PBEsol run on ZrTiH2 (Pmmm), V_{Zr}^{0} defect, 32-atom supercell, referenced to the pure elements finished: defect formation energy = 2.46 eV
GFN1-xTB (tight binding) run on NbMoS4 (P-3m1) finished: D(E) averaged from about 0.4 eV below to about 0.4 eV above EF = 0.462 states/eV per atom
PET-MAD-S 1.6 (machine-learned potential) run on InGaAlP3 (Imm2) finished: volume per atom = 22.1 Å3/atom
AM05 run on ScZn2Te3H (11-20) (P-6m2), 5.8 Å thick layer finished: ionization potential (IP) = 5.03 eV
LDA run on InGaAl2N4 (Pm) finished: volume per atom = 11.7 Å3/atom
PW91 run on Tl2ZnI4 (P21) finished: calculated energy band gap = 2.93 eV
LDA run on Ba2SrNb3O9 (P-3m1) (remark: doubtful: it includes the strain energy of another functional's geometry) finished: E_f = -3.19 eV per atom
LDA run on CuIn2 (010) (C2/m), 3.5 Å thick layer finished: calculated energy band gap = 0.00 eV
PBEsol run on alpha-lithium metaaluminate, N_{O} defect, -0.75% biaxial strain in the (0001) plane (cubic {111}), 1 in 14 substituted finished: unit-cell edge length a = 2.782 Å, cell parameter along the c axis = 14.17 Å, average bond length at the dopant site (6 nearest neighbors) = 2.020 Å, change in cell volume per atom = -0.308 %
PBEsol run on In2GaSb3 (11-20) (P3m1), 9.0 Å thick layer finished: surface energy per unit area = 0.44 J/m^2
HSEsol run on InGaPAs (Cm) finished: calculated maximum gap around the Fermi energy = 0.906 eV, calculated electronic gap between occupied and empty levels = 0.906 eV
r²SCAN+rVV10 run on Ni2GeSi (010) (Pmc21), 5.6 Å thick layer finished: surface energy per unit area = 2.40 J/m^2
WC run on ZrTaNbGa9 (Cm) (remark: doubtful: it includes the strain energy of another functional's geometry) finished: formation energy referenced to the C2/m phases of ZrTa2Ga9 and ZrNb2Ga9 = -0.449 meV atom⁻¹
CHGNet 0.3.0 (machine-learned potential) run on ScGaO3 (Pnma), (100) surface, 5.4 Å film finished: surface energy per unit area = 0.93 J/m^2
LDA run on Bi2Te2Se (R3m) finished: volume per atom = 30.5 Å3/atom
WC run on Cd2ZnS2Se (100) (Imm2), 6.1 Å thick layer finished: ionization potential (IP) = 5.89 eV
r²SCAN run on In2AlSb3 (I-4m2), Ga_{Al} defect, 1/5 substitution finished: unit-cell edge length a = 4.539 Å, cell parameter along the c axis = 19.32 Å, average bond length at the dopant site (4 nearest neighbors) = 2.696 Å, change in cell volume per atom = -0.070 %
PBE run on SiGe (P3m1), V_{Ge}^{0} defect (site 1 of 6), 36-atom host supercell, Si-rich regime (remark: doubtful) finished: defect formation energy = 3.36 eV
PBE run on La4ScAlLu2O12 (Cm) finished: volume per atom = 14.4 Å3/atom
PBE run on Ge5STe4 (010) (Cm), 4.1 Å thick layer (remark: doubtful) finished: calculated minimum vertical band gap = 0.580 eV
LDA run on TiCoSi (P31m), Ga_{Si} defect (next to 3 Co and 6 Ti), 1/9 substitution (remark: doubtful: it includes the strain energy of another functional's geometry) finished: substitutional energy = 1.32 eV
PBE run on MgCdZn2O4 (R3m), N_{O} defect (next to 4 Zn), +0.75% biaxial strain in the (0001) plane (indexed on the ordered cell), 25% N doping (remark: doubtful) finished: net magnetic moment of the simulation cell (spin only) = 0.358 μ_B, max. atomic spin moment ms = 0.170 μ_B
PBEsol run on Y2Sc2AlGaN6 (C2) finished: volume per atom = 11.6 Å3/atom
PET-OMat-S (machine-learned potential) run on PtNiCu2 (C2/m) finished: softest optical mode frequency at q = 0 (negative if unstable) = 105.6 cm^-1
PBEsol run on BaAg2SnSe4 (I222), (001) surface, 4.3 Å film finished: electron affinity = 4.15 eV
PBE run on D019 Ni3Sn finished: E_f = -0.11 eV per atom; vs lab value: formation enthalpy = -93.8 kJ/mol, or -0.243 eV per atom
PBE run on Sc6InAlN8 (Pmmm), V_{Sc}^{0} defect (site 3 of 3), supercell of 32 atoms finished: max. atomic spin moment ms = 0.090 μ_B
PBE run on alpha-Sn (Fd-3m) (remark: doubtful) finished: D(E) averaged from about 0.2 eV below to about 0.2 eV above EF = 0.057 states/eV per atom
PBEsol run on cubic Laves phase YIr2, Cu_{Ir} defect, 1/16 substitution finished: D(E) averaged from about 0.4 eV below to about 0.4 eV above EF = 0.688 states/eV per atom
PET-OMAD-S (machine-learned potential) run on TaTiHf4Nb2Si8 (Cmmm) finished: volume per atom = 16.2 Å3/atom
PBE run on Cd4Se2STe (Pmm2) finished: volume per atom = 30.3 Å3/atom
PBEsol run on Ge4S3Se5 (100) (C2), 10.2 Å thick layer finished: electron affinity = 4.32 eV